Calculated properties

Q: What does DFT-PBEsol give for Se on the S site (site 2 of 2) in Zr$_{3}$HfS$_{6}$ in C2/m (1 out of 18)?
A: The substitution energy is 0.53 eV.

Q: What does DFT (r2SCAN) give for AuRh$_{2}$Y$_{4}$ (10-11) in R-3m (12.4 Å slab)?
A: The density of states N(E) averaged over approximately E$_{F}$ ± 0.2 eV is 0.730 states/eV per atom.

Task: estimate the DFT (r2SCAN) result for Sb on the Te site (site 1 of 2) in Ga$_{2}$Ag$_{2}$STe$_{3}$ in C2 (1 out of 12).
Answer: substitution energy 1.12 eV

Task: estimate the hybrid DFT (HSE06) result for Ti substituting for Zr in ZrPdGe in Pnma (25% Ti).
Answer: calculated E$_{LUMO}$ − E$_{HOMO}$ 0.000 eV

Task: estimate the MS1 result for SnTi$_{2}$ in P6$_{3}$/mmc.
Answer: density of states N(E) averaged over approximately E$_{F}$ ± 0.4 eV 0.797 states/eV per atom

Q: What does DFT (r2SCAN) give for the neutral W vacancy (site 2 of 2) in WMn$_{3}$O$_{6}$ in R-3 (40-atom simulation cell) (remark: not the ground state)?
A: The net spin magnetic moment per cell is 54 μB and the highest spin magnetic moment among all atomic sites is 4.170 μB.

Task: estimate the HSE12 result for neutral interstitial B in Cu$_{3}$NiSr$_{2}$Si$_{2}$ in P3m1 (32-atom simulation cell).
Answer: density of states N(E) averaged over approximately E$_{F}$ ± 0.4 eV 0.241 states/eV per atom

Q: What does hybrid DFT (HSE06) give for SnCuNb (010) in Pnma (7.8 Å slab)?
A: The work function φ is 4.23 eV.

Q: What does DFT (r2SCAN) give for TlRbS (11-20) in P3m1 (6.4 Å slab)?
A: The surface energy σ is 0.25 J m⁻².

Q: What does r²SCAN+SOC give for RuNbTa$_{2}$ (110) in Fm-3m (9.0 Å slab)?
A: The surface energy σ is 2.70 J m⁻².

Q: What does hybrid DFT (HSE06) give for RbNiInCl₆ in P312?
A: The highest spin magnetic moment among all atomic sites is 1.709 μB.

Task: estimate the DFT (r2SCAN) result for AuV$_{2}$S$_{4}$ in Imm2.
Answer: a 3.204 Å, lattice constant b 14.91 Å, c 5.564 Å, mass per unit volume 5.337 g/cm3, nearest-neighbor distance averaged over all atoms 2.319 Å and shortest interatomic distance 2.291 Å

Q: What does AM05 give for Hg2CuTi-type CoMn$_{2}$Ge (remark: doubtful)?
A: The density of states N(E) averaged over approximately E$_{F}$ ± 0.4 eV is 0.816 states/eV per atom, the spin polarisation near the Fermi level is 59.81 % and the highest spin magnetic moment among all atomic sites is 2.665 μB.

Task: estimate the hybrid DFT (HSE06) result for triclinic TaBiO$_{4}$ (remark: doubtful: it includes the strain energy of another functional's geometry).
Answer: E$_{f}$ -2.25 eV atom⁻¹

Q: What does DFT (r2SCAN) give for the (010) surface of TiAu2Zn2 in Cmcm (8.6 Å film)?
A: The work function φ is 4.36 eV.

Task: estimate the DFT-PBEsol result for fluorite-type NpH$_{2}$ (remark: not the ground state).
Answer: density of states N(E) averaged over approximately E$_{F}$ ± 0.2 eV 1.471 states/eV per atom, Fermi-surface average of v$_{F}$ 1.364 10⁵ m/s, spin polarisation near the Fermi level 74.91 % and highest spin magnetic moment among all atomic sites 2.914 μB

Q: What does DFT-PBEsol give for the (010) surface of MgY2HfO6 in P21/c (11.3 Å film)?
A: The CBM depth below vacuum is 2.52 eV.

Q: What does DFT-PBEsol give for B on the Zn site (site 2 of 4) in Zn$_{4}$HgTe$_{5}$ in Cm (1 out of 12) (remark: doubtful)?
A: The net spin magnetic moment per cell is 0.497 μB and the highest spin magnetic moment among all atomic sites is 0.037 μB.

Q: What does HISS give for Ag$_{2}$YbSi$_{2}$ in I4/mmm?
A: The calculated band gap is 0.00 eV.

Q: What does HISS give for a slab cut parallel to the (10-10) plane of AlZr$_{6}$As$_{2}$ (~13 Å thick, indexed on the ordered crystal's axes)?
A: The density of states N(E) averaged over approximately E$_{F}$ ± 0.2 eV is 0.533 states/eV per atom.

Task: estimate the DFT (r2SCAN) result for ThPo$_{2}$Br$_{2}$ (110) in C2/m (11.8 Å slab) (remark: doubtful: it includes the strain energy of another functional's geometry).
Answer: surface energy σ 0.20 J m⁻²

Q: What does hybrid DFT (HSE06) give for CuNi$_{2}$Y in R-3m?
A: The density of states N(E) averaged over approximately E$_{F}$ ± 0.2 eV is 0.337 states/eV per atom and the Fermi-surface average of v$_{F}$ is 6.574 10⁵ m/s.

Q: What does r²SCAN+D3(BJ) give for Fe$_{3}$GeTe$_{2}$ in P6$_{3}$/mmc?
A: The density of states N(E) averaged over approximately E$_{F}$ ± 0.4 eV is 0.571 states/eV per atom, the spin polarisation near the Fermi level is -13.17 % and the highest spin magnetic moment among all atomic sites is 2.826 μB.
Measurements on it find an ordered moment of 1.625 μB (for Fe, saturation moment per Fe at 0 K).

Q: What does r²SCAN-L give for the (110) surface of Au3Ge2 in P-1 (8.9 Å film) (remark: doubtful: it includes the strain energy of another functional's geometry)?
A: The surface energy σ is 0.48 J m⁻².

Q: What does hybrid DFT (HSE06) give for Sb on the P site in Al$_{4}$PAs$_{3}$ in I-42m (1 out of 5)?
A: The calculated largest energy gap near the Fermi level is 1.968 eV and the calculated E$_{LUMO}$ − E$_{HOMO}$ is 1.968 eV.

Task: estimate the optB88-vdW result for Ag on the Au site in Sn$_{6}$AuCo in R-3 (1 out of 4).
Answer: density of states N(E) averaged over approximately E$_{F}$ ± 0.4 eV 0.531 states/eV per atom

Task: estimate the DFT-PBEsol result for Co$_{6}$VGe$_{6}$ in P6/mmm.
Answer: magnetic moment per atom 0.09 Bohr magnetons per atom

Q: What does hybrid DFT (HSE06) give for Sn$_{2}$Au$_{2}$CaSr (11-20) in P-3m1 (4.8 Å slab) (remark: doubtful: it includes the strain energy of another functional's geometry)?
A: The surface energy σ is 0.77 J m⁻².

Q: What does SevenNet-l3i5 (machine-learned potential) give for K2Na2Ag2SbBi in Pm?
A: The transverse elastic wave velocity in the polycrystal is 1.129 km s⁻¹ and the Debye temperature from elastic constants is 119.2 K.

Task: estimate the PET-OMat-S (machine-learned potential) result for HgCdZnS$_{3}$ in Cc.
Answer: E$_{f}$ -0.52 eV atom⁻¹

Task: estimate the OFR2 result for L12 InNi$_{3}$.
Answer: density of states N(E) averaged over approximately E$_{F}$ ± 0.4 eV 0.955 states/eV per atom, spin polarisation near the Fermi level -34.18 % and highest spin magnetic moment among all atomic sites 0.280 μB

Q: What does GAM give for Hf on the Mn site (next to 4 Co and 4 Mn) in AlCoMn$_{2}$ in F-43m (1 out of 16) (remark: doubtful: it includes the strain energy of another functional's geometry)?
A: The substitution energy is -0.33 eV.